First-principles data

SevenNet-0 (machine-learned potential) run on K2MgGeSe4 [I-42m], +2.4% biaxial strain in the (110) plane finished: volume = 29.1 Å³/atom
DFT (PBEsol) run on Ca2SnS3 [Immm] finished: volume = 23.1 Å³/atom
DFT (r2SCAN) run on tripotassium orthovanadate (K3VO4) [I-42m], +2% biaxial strain in the (001) plane finished: volume = 20.2 Å³/atom; vs experimental value: unstrained K3VO4 (I-42m): volume = 17.82 Å³/atom (diffraction)
DFT (PBEsol) run on Ba2SrPbSe4 [P2/m], +1.5% biaxial strain in the (001) plane finished: volume = 32.5 Å³/atom
DFT (PBEsol) run on zinc blende Si0.5Ge0.5 [F-43m] finished: volume = 21.2 Å³/atom
DFT (r2SCAN) run on Co2Al3RuCu2 [I4mm] finished: volume = 12.5 Å³/atom
r2SCAN+D3(BJ)-ATM run on Cs4AuCuAs2 [C2/m] finished: volume = 34.9 Å³/atom
DFT (PBEsol) run on La3GaIn2 [P4/mmm] finished: volume = 28.2 Å³/atom